Simulation summary

Fe7Co [Im-3m] was studied in EAM (force field), where its atomic volume equals 11.6 Å^3/atom. perovskite YTiO3 [Pnma] was studied in GGA-PBEsol, where its net magnetic moment μ equals 0.20 μB/atom. Measurements on it find a saturation moment per atom of 0.166 μB (single crystal). ordered Si0.25Ge0.75 [P3m1] was studied in r²SCAN (remark: doubtful: it includes the strain energy of another functional's geometry), where its ΔHf equals 0.04 eV atom⁻¹. Neutral antisite Ti on the Ru sublattice in TiRuO4 [P-421m] (24-atom cell) was studied in r²SCAN, where its D(E) averaged from about 0.4 eV below to about 0.4 eV above EF equals 0.403 states/eV per atom. A sheet of SiSSe [P3m1] (3 layers) was studied in optB88-vdW (remark: doubtful), where its EA equals 6.02 eV. A neutral As vacancy in ordered AlSb0.5As0.5 [P-4m2] (32-atom cell) was studied in GGA-PBE, where its average displacement of first-nearest-neighbor atoms away from the defect site equals -0.240 Å and its largest host-atom relaxation distance equals 0.291 Å. Within GGA-PBE, neutral antisite Cd on the Te sublattice in CdTe [P3m1] (36-atom cell) is found to have an average displacement of first-nearest-neighbor atoms away from the defect site of 0.070 Å and a largest host-atom relaxation distance of 0.176 Å. Within AM05, the (110) surface of WNi [P4/mmm] (3.7 Å film) (remark: doubtful: it includes the strain energy of another functional's geometry) is found to have a surface energy γ of 3.15 J m⁻². Within PBE+D3(BJ), the (100) surface of AuAl [P21/m] (19.1 Å film) (remark: doubtful: it includes the strain energy of another functional's geometry) is found to have a surface energy γ of 1.69 J m⁻². Within LDA, a sheet of HfTe2 [P-3m1] (1 layer) is found to have a ΔHf of -0.73 eV atom⁻¹. The (11-20) surface of CdMgTe2 [P3m1] (9.1 Å film) was studied in PET-MAD-S 1.6 (machine-learned potential), where its surface energy γ equals 0.30 J m⁻². The (11-20) surface of MgZnO2 [P3m1] (6.6 Å film) was studied in HSE06@PBE, where its computed lowest direct bandgap equals 3.923 eV. In the lab, MgZnO2 (alloy, P63mc) shows a band gap of 4.5 eV (film).